Simulation summary

1. Sc2FeGa4Sn2 in I4/mmm, no. 139, +0.75% equibiaxial strain in (001): GGA-PBEsol cell volume per atom 18.7 Å³/atom
2. PtPd2Au in P4/mmm, +3% biaxial strain in the (001) plane: GGA-PBEsol theoretical bandgap energy 0.00 eV
3. La3Pt3InGaSn in Pm, no. 6, -1.5% equibiaxial strain in (100): r2SCAN meta-GGA cell volume per atom 22.9 Å³/atom
4. NiS2O7 in P-1, no. 2: PET-OMat-S (machine-learned potential) B0 43 GPa
5. barium magnesium tungstate (Ba2MgWO6) in P4/mmm, no. 123, ordered, space group P4/mmm, 67% unlike pairs: DFT-LDA (remark: doubtful: it includes the strain energy of another functional's geometry) relative energy vs. Fm-3m ordering 98.28 meV atom⁻¹
6. palmierite-type strontium orthovanadate, uniaxial strain ε = +1.5% along [1-100]: r2SCAN meta-GGA (remark: doubtful) electron effective mass m* 2.20 m_e
7. Ti8SnGeN4O2 in Imm2, no. 44, -1.2% equibiaxial strain in (001): PET-MAD-S 1.6 (machine-learned potential) ΔE vs. the undeformed cell 3.097 meV atom⁻¹, mean in-plane stress σ∥ (positive = tensile) -3.748 GPa
8. Rh4Fe in R-3m, no. 166: DFT-LDA DOS near EF (about ±0.2 eV) 1.304 states/eV per atom, spin polarization P close to the Fermi level -3.22 %, maximum local spin moment 2.489 μB
9. SnGe2SiSe8 in P-4, no. 81, +0.5% equibiaxial strain in (100): GGA-PBEsol theoretical bandgap energy 1.43 eV
10. PtCoAl in Pnma, no. 62: EAM (force field) modulus of rigidity (Hill average) 57.78 GPa, Young's modulus (Voigt–Reuss–Hill average) 157.3 GPa, total energy with respect to the C2/m structure 3.61 meV atom⁻¹, Hill-averaged Poisson ratio 0.361, longitudinal sound speed in the polycrystalline material 4.844 km s⁻¹, transverse acoustic velocity vT in polycrystalline form 2.258 km s⁻¹
11. bismuth(III) phosphate (BiPO4) in Cmcm, no. 63: GGA-PBEsol cell volume per atom 14.3 Å³/atom; vs measured: BiPO4 (P21/m): volume 13.44 Å³/atom (diffraction)
12. OsIn3 in P42/mnm, no. 136: SevenNet-0 (machine-learned potential) C44 17.75 GPa, Hill-averaged Poisson ratio 0.407, longitudinal sound speed in the polycrystalline material 3.265 km s⁻¹, transverse acoustic velocity vT in polycrystalline form 1.295 km s⁻¹, elastic Debye temperature θD 153.1 K
13. Mn2STe in I-42d, no. 122: HSE06 hybrid DFT (remark: not the ground state) theoretical bandgap energy 1.68 eV
14. NbSn2 in Fddd, no. 70: AM05 DOS near EF (about ±0.4 eV) 0.526 states/eV per atom
15. AmAs in R-3m, no. 166: r2SCAN meta-GGA (remark: not the ground state) DOS near EF (about ±0.4 eV) 1.668 states/eV per atom, maximum local spin moment 6.171 μB
16. Ag5Au2 in I4/mmm, no. 139: HSE06 hybrid DFT cell volume per atom 17.7 Å³/atom
17. Hf3InP in Cmcm, no. 63, uniaxial strain ε = +1.6% along [010]: MACE-MPA-0 (machine-learned potential) ΔE vs. the undeformed cell 0.875 meV atom⁻¹, uniaxial stress (+ tensile, − compressive) 0.857 GPa
18. CsNa2As in R-3m, no. 166: mBEEF cell volume per atom 34.8 Å³/atom
19. CdHg3STe3 in Amm2: N12 ΔHf -0.16 eV per atom
20. double perovskite NaBa2O6I: PBE0@PBE theoretical bandgap energy 4.98 eV
21. Lu3CuGeS7 in P63, no. 173, pressure: 2.5 GPa: GGA-PBEsol cell volume per atom 18.3 Å³/atom
22. K2Li2HfS4 in C2/m, no. 12: HSE06 hybrid DFT theoretical bandgap energy 2.46 eV
23. In5AlP4Sb2 in Cm, no. 8, uniaxial strain ε = -0.5% along [010]: r2SCAN meta-GGA largest Sb–ligand distance in the first coordination shell 2.831 Å, ⟨ε⊥⟩ 0.129 %
24. Mg5MnPt6 in Immm, no. 71: v2-sregTM (remark: not the ground state) DOS near EF (about ±0.4 eV) 0.254 states/eV per atom, spin polarization P close to the Fermi level -6.92 %, maximum local spin moment 3.907 μB
25. Ta2Ru5 in R-3m: GGA-PBEsol cell volume per atom 14.6 Å³/atom
26. C6H28N6S6Pb2 in P-1: GGA-PBEsol static k value 6.5
27. carbon ditelluride (CTe2) in Pbcn, no. 60, pressure: 1.5 GPa: rVV10 lowest q = 0 optical phonon frequency ν_opt (minus sign if imaginary) 15.93 cm-1
28. Nb3C4 in Immm, no. 71: HSE06 hybrid DFT ΔHf 0.26 eV per atom
29. V3AuN in P4/mmm, no. 123, fixed Mn3AuN cell: GGA-PBEsol theoretical bandgap energy 0.00 eV
30. C7H3ClN2O2 in P-1, +0.75% biaxial strain in the (001) plane: r²SCAN+D3(BJ) hole effective mass (harmonic mean over directions) 3.539 m_e, ΔE vs. the undeformed cell 0.086 meV atom⁻¹, mean in-plane stress σ∥ (positive = tensile) 0.137 GPa
31. Hf2CoGe in P21/m: GGA-PBEsol (remark: without LO-TO splitting) highest phonon wavenumber at q = 0 (without LO–TO splitting) 243 cm-1
32. Cs2Rb2Mg4Sb3As in I4mm, no. 107, fixed Cs2K2Mg4Sb3As cell: GGA-PBEsol electron effective mass m* 0.30 m_e